hafnium tungsten oxide HfWO4 in P21, neutral oxygen-site vacancy (site 3 of 4), 24-atom supercell
functional: DFT-PBEsol
mean outward shift of the defect site's first shell of neighbours: 0.050 Å
largest shift of a host atom: 0.189 Å

PdSeS in P21/c
functional: rVV10
lattice constant a: 5.723 Å
lattice constant b: 5.823 Å
lattice constant c: 7.690 Å

W2MoS3Se3 in Cm, sheet, 2 layers
functional: rev-vdW-DF2
remark: doubtful
mean electron mass: 0.46 electron masses

strontium cobalt nickel oxide Sr2CoNiO5 in P4/mmm
functional: TPSS
remark: doubtful: it includes the strain energy of another functional's geometry
energy of formation: -1.79 eV per atom

Co2AgPd in P2/m
functional: DFT (LDA)
density of states within about 0.4 eV of the Fermi level: 1.229 states/eV per atom
spin polarisation near the Fermi level: -74.81 %
largest spin moment on one atom: 1.763 μB

Al4N3F3 in C2, (100) surface, 12.2 Å film
functional: DFT-PBEsol
mean distance to the nearest neighbour: 1.857 Å
distance between the film's outermost nuclei: 11.49 Å
shortest distance between two atoms: 1.799 Å

yttrium oxychloride in P4/nmm
functional: DFT-PBEsol
theoretical widest gap near the Fermi level: 4.735 eV
theoretical gap between filled and empty levels: 4.735 eV

(110)-oriented fcc copper surface, 6.3 Å slab
functional: revPBE
remark: doubtful: it includes the strain energy of another functional's geometry
surface energy: 1.37 J/m²
lab value: Cu (Fm-3m): mean surface energy = 1.725 J/m²

C15 HfZn2 in Fd-3m, zirconium replacing hafnium, 1/8 substitution
functional: DFT (r2SCAN)
density of states within about 0.4 eV of the Fermi level: 0.876 states/eV per atom

Na2InAgH4O4 in I-42m
functional: DFT (LDA)
remark: doubtful: it relaxed to a cell whose proportions differ from the given one's by over 8%
energy of mixing from NaInH2O2 and NaAgH2O2 in the C2 structure: 22.88 meV/atom

NbNiAl2 in I-4m2, (100) surface, 5.7 Å film
functional: DFT-PBE
work function: 4.21 eV

(110)-oriented α-calcium surface, 5.9 Å slab
functional: DFT-PBE
surface energy: 0.53 J/m²

magnesium tin nitride in P-6m2
functional: WC
volume: 13.4 Å³ per atom

Ga2Al2PNSb2 in P2
functional: DFT (r2SCAN)
transverse speed of sound in a polycrystal: 2.725 km/s
elastic Debye temperature: 327.2 K

PtCu2 in P-3m1
functional: BLYP
density of states within about 0.2 eV of the Fermi level: 0.367 states/eV per atom
mean Fermi velocity: 8.182 10⁵ m/s

tungsten molybdenum telluride WMoTe4 in P-6m2, neutral interstitial fluorine atom, 24-atom supercell
functional: rev-vdW-DF2
largest shift of a host atom: 0.181 Å

hafnium diselenide in P63/mmc, ultrathin sheet, 3L
functional: PBE+D3(BJ)
electron affinity: 5.61 eV

In2Ga3N5 in C2, neutral N vacancy (site 1 of 3), 30-atom cell, from the pure elements
functional: DFT-PBEsol
defect formation energy: 2.88 eV

zircon-type yttrium orthovanadate
functional: mBJ
theoretical band gap: 3.86 eV
lab value: band gap = 3.8 eV (zircon, single crystal, optical absorption and reflectance)

Hf2RuNi in P4/mmm, (110) surface, 8.9 Å film
functional: WC
remark: doubtful: it includes the strain energy of another functional's geometry
surface energy: 2.18 J/m²

CaZn2Sb2 in P-3m1, Al substituting for Zn, 1 in 12
functional: DFT (r2SCAN)
lattice constant a: 4.476 Å
lattice constant c: 7.386 Å
mean distance from the doped site to its 4 nearest neighbours: 2.699 Å
change in volume per atom: 0.538 %

Pt3S2Se4 in C2/m, neutral selenium-on-sulfur antisite defect, 27-atom supercell
functional: r2SCAN+rVV10
density of states within about 0.4 eV of the Fermi level: 0.130 states/eV per atom

Sr2Ca2AsPBr2 in I4/mmm
functional: DFT-PBEsol
bulk modulus: 42 GPa

AlBAs2 in R3m, neutral arsenic-site vacancy (next to 1 Al and 3 B), 28-atom supercell, referenced to the pure elements
functional: DFT-PBE
remark: doubtful: it includes the strain energy of another functional's geometry
defect formation energy: 3.51 eV